{"formula": "orthorhombic TiAl3", "sg": "Pmm2", "xc": "GGA-PBE", "remark": "doubtful: it includes the strain energy of another functional's geometry", "ΔHf [eV atom⁻¹]": -0.2, "measured": "TiAl3 (I4/mmm): formation enthalpy = -148 kJ/mol, or -0.383 eV per atom (at 298 K, by direct reaction calorimetry)"}
{"formula": "zinc-blende Si0.5Ge0.5", "xc": "GGA-PBEsol", "calculated direct gap Eg,dir [eV]": 1.576}
{"formula": "triclinic In5NP3As", "sg": "P1", "case": "P1 ordering", "xc": "PBE+D3(BJ)", "calculated VBM–CBM gap [eV]": 0.0}
{"formula": "trigonal ordered Ga0.625In0.375N", "sg": "P3m1", "xc": "PET-OMat-S (machine-learned potential)", "ΔHf [eV atom⁻¹]": -0.2}
{"formula": "rhombohedral AuCu3OS", "sg": "R3m", "xc": "GW (G0W0 from PBE)", "calculated VBM–CBM gap [eV]": 1.8}
{"formula": "GeSb2Se2Te2", "case": "2D sheet", "xc": "rVV10", "lattice parameter a [Å]": 4.176, "average nearest-neighbor distance ⟨dNN⟩ [Å]": 2.908, "height difference Δz between the highest and lowest atoms [Å]": 11.03, "shortest Te–neighbor distance in the first coordination shell [Å]": 3.013, "maximum first-shell Te–neighbour separation r_max [Å]": 3.211}
{"formula": "hexagonal ordered Ge1.5Si1.5N4", "sg": "P-6", "case": "ε_biax = -2% in the (0001) plane", "xc": "GGA-PBEsol", "remark": "doubtful", "maximum first-shell Ge–neighbour separation r_max [Å]": 1.835}
{"formula": "Hg2ZnTe3", "sg": "P3m1", "xc": "MACE-MPA-0 (machine-learned potential)", "c44 [GPa]": 13.43, "νH": 0.318, "longitudinal sound speed in the polycrystalline material [km/s]": 2.920, "transverse acoustic velocity vT in polycrystalline form [km/s]": 1.508, "Debye temperature (elastic) [K]": 154.4}
{"formula": "CdZnS2", "sg": "P3m1", "xc": "GW (G0W0 from PBE)", "calculated VBM–CBM gap [eV]": 2.4}
{"formula": "Bi2InSbTe6", "case": "sheet", "xc": "PW91", "calculated VBM–CBM gap [eV]": 0.6}
{"formula": "hexagonal WTaSe2Te2", "sg": "P-6m2", "xc": "rev-vdW-DF2", "near-Fermi-level density of states (DOS, window half-width ≈ 0.2 eV) [states/eV per atom]": 0.547}
{"formula": "wurtzite BeTe", "xc": "GGA-PBEsol", "remark": "without LO-TO splitting", "highest phonon wavenumber at q = 0 (without LO–TO splitting) [1/cm]": 510, "measured": "BeTe (F-43m): highest zone-centre phonon = 461 cm⁻¹ (film, Raman scattering)"}
{"formula": "rhombohedral PbSiAs2", "sg": "R3m", "case": "ε_biax = +1.5% in the (0001) plane", "xc": "HSE", "remark": "doubtful: the step to a band edge, which was taken from another method's bands, may not hold here", "calculated VBM–CBM gap [eV]": 0.3}
{"formula": "rhombohedral Ba2NI", "sg": "R-3m", "xc": "GGA-PBEsol", "lattice parameter a [Å]": 4.164, "unit cell dimension c [Å]": 24.83, "ρ [g/cm3]": 5.553, "average nearest-neighbor distance ⟨dNN⟩ [Å]": 3.008}
{"formula": "monoclinic SnGe2SiO8", "sg": "C2/m", "case": "ε_biax = +0.5% in the (001) plane", "xc": "MS2", "directionally averaged hole effective mass (harmonic mean) [m0]": 1.410}
{"formula": "tetragonal BaTiO3", "sg": "P4mm", "xc": "GGA-PBEsol", "softest optical mode frequency at q = 0 (negative if unstable) [1/cm]": -115.7, "mean high-frequency relative permittivity": 6.199, "mean long-wavelength refractive index": 2.490, "ne − no": -0.161, "measured": "electronic permittivity = 5.76 (approximate, square of visible refractive index 2.4), refractive index = 2.365 (at 546 nm), size of the birefringence = 0.097 (single crystal, at 450 nm)"}
{"formula": "orthorhombic Ni3Ag2CuSn2", "sg": "Pmm2", "case": "ε_biax = +1% in the (001) plane", "xc": "r²SCAN", "calculated VBM–CBM gap [eV]": 0.0}
{"formula": "tetragonal ordered Sn0.5Si0.5O2", "sg": "I-4", "case": "ε_biax = +1% in the (110) plane", "xc": "GGA-PBEsol", "strain perpendicular to the (110) plane [%]": -0.756}
{"formula": "tetragonal ScPO4", "sg": "I-4", "case": "lattice parameters set to AlPO4 values", "xc": "r2SCAN0", "calculated VBM–CBM gap [eV]": 8.5, "measured": "unstrained ScPO4 (I41/amd): optical gap = 7.0 eV (single crystal, excitonic)"}
{"formula": "hexagonal SrCo9P5", "sg": "P63/mmc", "xc": "GGA-PBE", "magnetization M [μB/atom]": 0.0}
{"formula": "Li2MnN2", "sg": "P-3m1", "case": "+1.5% uniaxial strain along [1-100], other dimensions held", "xc": "GGA-PBEsol", "magnetization M [μB/atom]": 0.6}
{"formula": "Hf3O", "sg": "R-3c", "xc": "GGA-PBE", "remark": "doubtful", "near-Fermi-level density of states (DOS, window half-width ≈ 0.2 eV) [states/eV per atom]": 0.316}
{"formula": "tetragonal BaPd2PAs", "sg": "P4/mmm", "case": "ε_biax = +2% in the (001) plane", "xc": "GGA-PBE", "avg. in-plane stress (+ = tension) [GPa]": 2.131}
{"formula": "orthorhombic CuBiSCl2", "sg": "Cmcm", "xc": "MS2", "me* [m0]": 0.45}
{"formula": "ZrSSe", "case": "sheet, -1.6% biaxial strain in its plane", "xc": "GLLB-SC", "directionally averaged hole effective mass (harmonic mean) [m0]": 0.240}
{"formula": "cubic ordered Sc0.75Al0.25N", "sg": "Pm-3m", "xc": "PET-OMAD-S (machine-learned potential)", "longitudinal sound speed in the polycrystalline material [km/s]": 10.10, "transverse acoustic velocity vT in polycrystalline form [km/s]": 6.247, "Debye temperature (elastic) [K]": 935.1}
{"formula": "monoclinic ordered MoS1.5Se0.5", "sg": "P21/m", "case": "ε_biax = +2.4% in the (001) plane", "xc": "GFN1-xTB (tight binding)", "remark": "doubtful: it relaxed to a cell whose proportions differ from the given one's by over 8%", "strain energy Es [meV/atom]": 11.36, "avg. in-plane stress (+ = tension) [GPa]": 3.947}
{"formula": "monoclinic PbSi5C3Ge3", "sg": "Cm", "xc": "DFT-LDA", "remark": "doubtful: it includes the strain energy of another functional's geometry", "ΔHf [eV atom⁻¹]": 0.3}
{"formula": "Cd3In2GeO8", "sg": "Cm", "xc": "MACE-MPA-0 (machine-learned potential)", "ΔHf [eV atom⁻¹]": -1.5}
{"formula": "Ge2CrMoTe6", "case": "sheet", "xc": "GGA-PBE", "lattice parameter a [Å]": 6.961, "average nearest-neighbor distance ⟨dNN⟩ [Å]": 2.622, "height difference Δz between the highest and lowest atoms [Å]": 3.480}
{"formula": "rhombohedral ordered In0.75Ga0.25Sb", "sg": "R3m", "xc": "GGA-PBE", "ΔHf [eV atom⁻¹]": -0.1}
{"formula": "Ge4SSeTe2", "case": "2D sheet", "xc": "GGA-PBE", "calculated direct gap Eg,dir [eV]": 0.643}